Simulation summary

formula & space group & functional & incompressibility [GPa] & experimental value \\
\hline
Ba8AgP5 & P2_1/m, No. 11 & r2SCAN+rVV10 & 28 & - \\
SbOF & P2_1/c, No. 14 & r2SCAN+D4 & 29 & - \\
La2Ti4O11 & R-3c & r2SCAN & 180 & - \\
Re8OsPt & P21/m & r2SCAN & 382 & - \\
K2SbAsS4 & Pc, No. 7 & r2SCAN & 15 & - \\
Nb5MoNiCuB6 & Cm, No. 8 & r2SCAN & 268 & - \\
Co3IrGe3Sb6Te3 & R-3, No. 148 & r2SCAN & 91 & - \\
Si4N5 & C2/m, No. 12 & r2SCAN & 152 & - \\
Sc3N2 & P-3m1, No. 164 & r2SCAN+D4 & 133 & - \\
PtIn2Se4 & I4/m, No. 87 & r2SCAN+rVV10 & 34 & - \\
AlSiSe & R-3m & r2SCAN+D4 & 37 & - \\
Ac2MgO4 & I4/mmm, No. 139 & r2SCAN & 125 & - \\
CaCu2Si2 & I4/mmm, No. 139 & r2SCAN & 101 & bulk modulus = 93 GPa \\
Rb2Ce2S5 & Cmce & r2SCAN+rVV10 & 46 & - \\
gamma-Cu2V2O7 & - & r2SCAN+U & 82 & bulk modulus = 67 GPa (give or take 8, at room temperature, by x-ray diffraction under pressure, on a single crystal) \\
Na3Li3BeO4 & P6_3mc, No. 186 & r2SCAN & 78 & - \\
MgPtO3 & C2/m, No. 12 & r2SCAN & 156 & - \\
antiperovskite Ca3BiN & Pm-3m & r2SCAN & 59 & - \\
InGaGeAs2 & Imm2, No. 44 & r2SCAN+rVV10 & 66 & - \\
Li4CoH4 & I4/m & r2SCAN & 44 & - \\
MgBeBN & P-3m1, No. 164 & r2SCAN & 174 & - \\
Mn2TiO6 & C2/m, No. 12 & r2SCAN & 183 & - \\
beta-PdBi2 & - & r2SCAN & 52 & - \\
ReRuOsB6 & P-3m1, No. 164 & r2SCAN & 338 & - \\
MnGe2O6 & P4_2/mnm, No. 136 & r2SCAN+U & 251 & - \\
BaCa8Pd & P-31m, No. 162 & r2SCAN & 17 & - \\
Ti6Al4C7 & P-6m2, No. 187 & r2SCAN & 190 & - \\
Ge2AsTe & R-3m, No. 166 & r2SCAN+rVV10 & 70 & - \\
MgZrTi2N4 & P4/mmm, No. 123 & r2SCAN & 255 & - \\
NiGa & P6/mmm & r2SCAN & 147 & - \\
Sc2RuAl & Fm-3m, No. 225 & r2SCAN & 118 & - \\
MgBeS2 & I-42d, No. 122 & r2SCAN+rVV10 & 77 & - \\